With MACE-MPA-0 (machine-learned potential), we obtain for ordered RuP0.5As0.5 [Pmc21] an atomic volume of 14.7 Å³/atom.

With PET-OMAD-S (machine-learned potential), we obtain for Ga2Al3B3N8 [Pm] an atomic volume of 8.8 Å³/atom.

Calculations on strontium [Fm-3m] with GGA-PBE yield an atomic volume of 54.4 Å³/atom. Experimentally, it has a volume of 56.32 Å³/atom (diffraction).

With PBEsol+D3(BJ), we obtain for bcc rubidium an atomic volume of 79.2 Å³/atom. Experiment gives it a volume of 88.56 Å³/atom (90 K, diffraction).

With rev-vdW-DF2, we obtain for Ge2STe [Pmc21] an atomic volume of 24.7 Å³/atom.

With MACE-MPA-0 (machine-learned potential), we obtain for ZrTaCN [P3m1] an atomic volume of 11.7 Å³/atom.

With DFT-LDA, we obtain for HfSiC2 [P3m1] an atomic volume of 12.7 Å³/atom.

Calculations on α-germanium with GGA-PBE yield an atomic volume of 23.9 Å³/atom. Measurements on Ge (Fd-3m) find a volume of 22.64 Å³/atom (298 K, diffraction).

Calculations on L12 Fe3Ni [Pm-3m] with r2SCAN meta-GGA (remark: doubtful) yield an atomic volume of 11.6 Å³/atom.

Calculations on Ta2NbVO10 [Pm] with GGA-PBEsol yield an atomic volume of 13.2 Å³/atom.

With MACE-MPA-0 (machine-learned potential), we obtain for Tl2InGaSe4 [I-42m] an atomic volume of 29.2 Å³/atom.

Calculations on AgInAsI [R3m] with DFT-LDA yield an atomic volume of 29.6 Å³/atom.